Compound & Space group & Case & Functional & Volume [Å³ per atom] & measured \\
\hline
orthorhombic Ag₂In₄BiSbSe₄ & C222, no. 21 & - & BEEF-vdW & 33.0 & - \\
cubic Ba₂PtNiS₆ & Fm-3m, no. 225 & 3 GPa & r2SCAN meta-GGA & 20.6 & - \\
tetragonal WO₃ & P4/nmm, no. 129 & - & PET-OMAD-S (machine-learned potential) & 13.9 & volume 13.83 Å³/atom (diffraction) \\
orthorhombic HfSeTe & I2₁2₁2₁, no. 24 & - & HSE06 hybrid DFT & 38.5 & - \\
orthorhombic SrZrSe₃ & Pnma, no. 62 & [001] axis strained uniaxially by +1% & r2SCAN meta-GGA & 26.4 & - \\
orthorhombic TiIrO₄ & Pmmm, no. 47 & - & SevenNet-l3i5 (machine-learned potential) & 10.9 & - \\
rhombohedral BaPb₂P₂O₈ & R3m, no. 160 & - & r2SCAN meta-GGA & 14.1 & - \\
orthorhombic Ni₃Se₂ & Cmcm, no. 63 & - & MACE-MPA-0 (machine-learned potential) & 13.8 & Ni3Se2 (R32): volume 15.21 Å³/atom (diffraction) \\
trigonal SrPb₂Te₃ & P-3m1, no. 164 & - & r2SCAN meta-GGA & 36.0 & - \\
monoclinic MoRu₆ & C2/m, no. 12 & biaxially strained by -2.4% in the (001) plane & DFT (PBEsol) & 13.3 & - \\
MgCu2TiTe4 & Amm2 & - & CHGNet 0.3.0 (machine-learned potential) & 29.2 & - \\
hexagonal TlYbSe₂ & P6₃/mmc, no. 194 & - & r2SCAN meta-GGA & 28.1 & - \\